[DFT-r2SCAN] trigonal HgCd5Se2Te4 (P3m1) (remark: doubtful): κph ∥ c at 300 K = 1.330 W m-1 K-1
[vdW-DF-cx] Cs2LiAlCl6 (Fm-3m), +2.25% biaxial strain in the (111) plane (remark: without LO-TO splitting): highest-frequency Γ mode without LO–TO splitting = 343 1/cm
[DFT-PBEsol] monoclinic Rb3NaAuICl2 (Pm), applied [100]–[010] shear of +2.25%: elastic strain energy = 0.333 meV per atom, shear component of the stress tensor = 0.132 GPa
[DFT-HSE06] monoclinic KNaAg2C4N4 (P2/m) (remark: without LO-TO splitting): highest-frequency Γ mode without LO–TO splitting = 2261 1/cm
[DD-r²SCANH] trigonal GaSiO3 (P-31m): calculated bandgap = 7.05 eV
[vdW-DF3-opt1] changchengite (IrBiS): V/N = 19.6 Å3/atom
[PBEsol+U] MgZn3S2Se2 (Pm): V/N = 21.2 Å3/atom
[DFT-HSE06] cubic MgYAu4 (F-43m): incompressibility = 110 GPa
[DFT-r2SCAN] hcp Pd (P63/mmc): V/N = 15.0 Å3/atom; vs observed: Pd (Fm-3m): volume 14.75 Å³/atom (diffraction)
[DFT-PBEsol] tetragonal Dy2Pt2BiSb (P-4m2): magnetization M = 1.62 μ_B/atom
[SevenNet-0 (machine-learned potential)] rhombohedral RbYIn2F6 (R3): V/N = 23.7 Å3/atom
[DFT-r2SCAN] tetragonal Sr2Ag (I4/mmm), lattice fixed to that of Ba2Ag: calculated bandgap = 0.00 eV
[DFT-HSE06] tetragonal In4GeBi2S (I-42m): V/N = 33.0 Å3/atom
[rSCAN] NbNiCuIn (F-43m): formation energy = -0.09 eV per atom
[DFT-r2SCAN] trigonal TiNbNi2Zn2 (P-3m1): V/N = 13.4 Å3/atom
[mBEEF] tetragonal HfZrMoRh (P4mm), under an applied pressure of 6 GPa: near-Fermi-level density of states (DOS, window half-width ≈ 0.2 eV) = 0.798 states/eV per atom, average Fermi velocity = 3.445 10⁵ m/s
[DFT (LDA)] orthorhombic YNi4Sn (Cmmm): V/N = 14.3 Å3/atom
[r²SCAN+D4] orthorhombic SrO3 (Aea2), applied [100]–[010] shear of +1.5%: calculated direct gap Eg,dir = 2.889 eV
[rSCAN] AsP3 (R3): calculated direct gap Eg,dir = 1.649 eV
[PET-OMAD-S (machine-learned potential)] GaAl2BN4 (P3m1): C44 = 99.50 GPa, Poisson's ratio νH in the Hill approximation = 0.310, empirically estimated Vickers hardness = 14.03 GPa, longitudinal sound velocity vl (polycrystalline) = 9.045 km s⁻¹, S-wave velocity of the polycrystalline material = 4.746 km s⁻¹, θD from the mean sound velocity = 743.8 K
[DFT-r2SCAN] Ga4N3Sb (P3m1), on the lattice of Ga4N3As: calculated bandgap = 0.00 eV
[DFT-r2SCAN] tetragonal TiCu2 (P4/nmm): calculated bandgap = 0.00 eV
[DFT-PBEsol] hexagonal TaNbCN (P63mc): softest optical mode frequency at q = 0 (negative if unstable) = 84.21 1/cm, phonon-limited in-plane resistivity ρab at 300 K = 18.11 micro-ohm cm, e-ph resistivity at 300 K (I ∥ c) = 29.85 micro-ohm cm, λ = 0.679, average distance an electron travels between collisions at 300 K = 5.149 nm
[SevenNet-l3i5 (machine-learned potential)] gamma''-NbNi3 (I4/mmm): V/N = 12.4 Å3/atom; vs observed: volume 12.14 Å³/atom (diffraction)